At the DFT-PBEsol level, SrMnP in P4/nmm, #129 (P = 4.5 GPa) shows a B_0 of 64 GPa. According to PET-OMat-S+D3(BJ) (machine-learned potential), In3Al2PSb4 in Cm has a B_0 of 50 GPa. According to PET-OMat-S+D3(BJ) (machine-learned potential), Au3VSSe3 in R3m, #160 has a B_0 of 33 GPa. At the DFT-PBEsol level, NaGeP in R3m shows a B_0 of 43 GPa. At the GAM level, Pt5PbP in P4/mmm, #123 shows a B_0 of 163 GPa. At the DFT-PBEsol level, CaCdAs in C2/m, #12 (cell parameters taken from CaZnAs) shows a B_0 of 82 GPa. At the DFT-r2SCAN level, YS2 in C2/m shows a B_0 of 76 GPa. According to MACE-MPA-0 (machine-learned potential), AgVS2 in P63/mmc, #194 has a B_0 of 58 GPa. At the SevenNet-l3i5 (machine-learned potential) level, Rh2Ni7 in Fmmm, #69 shows a B_0 of 223 GPa. According to PET-OMat-S (machine-learned potential), HfMnRhFe in F-43m, #216 (remark: doubtful: the cell is unstable against strain in DFT) has a B_0 of 150 GPa. According to DFT-PBEsol, LaCoPtSi2 in P4/nmm (on the lattice of LaIrPtSi2) has a B_0 of 120 GPa. According to CHGNet 0.3.0 (machine-learned potential), Mg3ZnN2O in P4/mmm has a B_0 of 97 GPa. At the MACE-MPA-0 (machine-learned potential) level, Co2PtNi8 in C2/m shows a B_0 of 219 GPa. At the SevenNet-l3i5+D3(BJ) (machine-learned potential) level, C24H15BiF6O8S8 in P-1, #2 shows a B_0 of 13 GPa. At the PET-OMat-S (machine-learned potential) level, HfWN in P4/nmm, #129 shows a B_0 of 259 GPa. According to PET-OMat-S (machine-learned potential), Ta2W4Mo in R-3m, #166 has a B_0 of 261 GPa. At the DFT-r2SCAN level, Zn3P2O8 in P-1 shows a B_0 of 87 GPa. According to PET-OMAD-S (machine-learned potential), Ba2HfS4 in Pbam, #55 has a B_0 of 51 GPa. According to MACE-MPA-0 (machine-learned potential), La2RhIn4Pb2 in I4/mmm, #139 (cell parameters taken from La2RhIn4Ge2) has a B_0 of 101 GPa. At the MACE-MPA-0 (machine-learned potential) level, ZnNiPd6 in P4/mmm shows a B_0 of 151 GPa. At the rigid-ion Morse (force field) level, ordered Sn0.75Ge0.25O2 in C222, #21 shows a B_0 of 182 GPa. At the PET-OMat-S (machine-learned potential) level, Y2Ru3Au in R-3m, #166 shows a B_0 of 152 GPa. At the r2SCAN+D3(BJ) level, SeOF2 in P21/m, #11 shows a B_0 of 15 GPa. At the rev-vdW-DF2 level, Zn2In2S2Se3 in P-3m1, #164 shows a B_0 of 38 GPa. At the EAM (force field) level, Co3Pd in Pmmn, #59 shows a B_0 of 179 GPa. According to DFT-r2SCAN, VMnCoPd in Pmmm (remark: doubtful) has a B_0 of 142 GPa. At the DFT-PBEsol level, NaHgSe in C2/m shows a B_0 of 14 GPa. Experimentally, CaC2 (CaC2-I, tetragonal, I4/mmm) has a bulk modulus of 62 GPa (powder, in situ high-pressure XRD). At the DFT-r2SCAN level, CaC2-II shows a B_0 of 56 GPa. At the PET-MAD-S 1.6 (machine-learned potential) level, Ga6PAs2Sb3 in P1 shows a B_0 of 57 GPa. At the MACE-MPA-0 (machine-learned potential) level, PbCuSbTe3 in P21/m shows a B_0 of 17 GPa. According to rVV10, Hf2TaTe6 in C2/m has a B_0 of 30 GPa. According to EAM (force field), FePd6Cu in P4/mmm, #123 has a B_0 of 188 GPa.